[DFT-PBEsol] Pd (remark: doubtful): νH = 0.381, longitudinal acoustic velocity (polycrystalline average) = 4.794 km/s [observed: Poisson's ratio = 0.39 (polycrystal, 295 K), longitudinal speed of sound = 4.372 km/s (polycrystal, 293 K)]
[GW (G0W0@PBE)] wurtzite AlAs (space group P6₃mc, No. 186): calculated energy band gap = 2.33 eV [observed: AlAs (F-43m): band gap = 2.2 eV (0 K)]
[MS2] ZrNb₂H₄ (space group I4₁/a, No. 88): D(E) averaged from about 0.4 eV below to about 0.4 eV above EF = 0.419 states/eV per atom
[PBE+D3(BJ)] TaWS₄ (space group P2/m, No. 10): formation enthalpy = -0.90 eV per atom
[SevenNet-0 (machine-learned potential)] Cd₂HgSe₃ (space group Imm2, No. 44): bulk elastic modulus = 44 GPa
[GW (G0W0@PBE)] B1 ZnO: calculated lowest direct bandgap = 3.369 eV [observed: ZnO (P63mc): band gap = 3.3 eV (298 K)]
[DFT (LDA)] In₅GaN₆ (space group P31m, No. 157), uniaxial strain ε = +2% along [1-100]: E_strained − E_unstrained = 2.968 meV atom⁻¹, uniaxial stress σ (positive in tension) = 3.416 GPa
[MACE-MPA-0 (machine-learned potential)] Zr₂WSiO₈ (space group R3m, No. 160): volume per atom = 26.3 Å³/atom
[DFT (LDA)] rhombohedral Bi, pressurized to 1.5 GPa (remark: doubtful): D(E) averaged from about 0.2 eV below to about 0.2 eV above EF = 0.070 states/eV per atom
[MACE-MPA-0 (machine-learned potential)] Mo2N (space group I41/amd), +1.5% uniaxial strain along [100], other dimensions held: E_strained − E_unstrained = 4.788 meV atom⁻¹, uniaxial stress σ (positive in tension) = 8.100 GPa
[PET-OMat-S (machine-learned potential)] SiSn (space group P6₃/mmc, No. 194): volume per atom = 23.3 Å³/atom
[DFT-PBE] SnGeSi₂O₈ (space group C2, No. 5), -1.2% equibiaxial strain in (100) (remark: doubtful): mh* (harmonic average over directions) = 3.402 m₀
[DFT-PBEsol] MnFe4 (space group I4/mmm), +2% biaxial strain in the (001) plane (remark: doubtful): D(E) averaged from about 0.2 eV below to about 0.2 eV above EF = 1.046 states/eV per atom, spin polarization near the Fermi level = 2.23 %, maximum local spin moment = 2.501 μ_B
[DFT (LDA)] Hg₁₁Ga₄P₄Cl₁₆ (space group C2/m, No. 12), uniaxial strain ε = -2% along [001]: E_strained − E_unstrained = 0.855 meV atom⁻¹, uniaxial stress σ (positive in tension) = -0.452 GPa
[PET-OMat-S (machine-learned potential)] InGaAlP₃ (space group Imm2, No. 44): bulk elastic modulus = 72 GPa
[PBE+D4] Al₄NPAs₂ (space group I-4, No. 82): calculated lowest direct bandgap = 1.014 eV
[DFT-PBEsol] orthorhombic PtSi: cell parameter a = 5.591 Å, b = 3.608 Å, c lattice constant = 5.928 Å, crystallographic density Dx = 12.40 g/cc, mean nearest-neighbour (NN) spacing = 2.426 Å, distance from platinum to the closest atom in its first coordination shell = 2.426 Å [observed: a = 5.93 Å (oP8, on the paper's own axes), density = 12.394 g/cm³ (MnP type, X-ray density)]
[DFT-PBE] Li₂TaNbO₆ (space group R-3, No. 148): elastic modulus C33 = 275.6 GPa, elastic modulus C44 = 110.9 GPa, νH = 0.220, longitudinal acoustic velocity (polycrystalline average) = 6.840 km/s, transverse wave speed cT in a polycrystalline solid = 4.097 km/s, Debye characteristic temperature from elastic data = 609.5 K
[DFT-HSE06] In6Al2P7As (space group P3m1): calculated energy band gap = 1.80 eV
[DFT-HSE06] ZrSnTe₄, free-standing 2D crystal (remark: doubtful: this k-mesh is coarse for a metal): electron work function = 5.32 eV
[optB88-vdW] fluorite-type AuAl₂, uniaxial strain ε = +1% along [111] (remark: without LO-TO splitting): highest phonon wavenumber at q = 0 (without LO–TO splitting) = 245 1/cm
[PET-MAD-S 1.6 (machine-learned potential)] CuAlF4 (space group Cmmm) (remark: doubtful: it includes the strain energy of another functional's geometry): formation enthalpy = -2.84 eV per atom
[DFT-PBE] cubic Laves phase TiCo₂: D(E) averaged from about 0.2 eV below to about 0.2 eV above EF = 1.295 states/eV per atom
[DFT-PBE] Na₆GeO (space group P-6m2, No. 187): crystallographic density Dx = 2.030 g/cc, mean nearest-neighbour (NN) spacing = 2.706 Å, cell parameter a = 5.038 Å, c lattice constant = 8.435 Å, average distance from the Ge site to its 5 nearest neighbors = 2.865 Å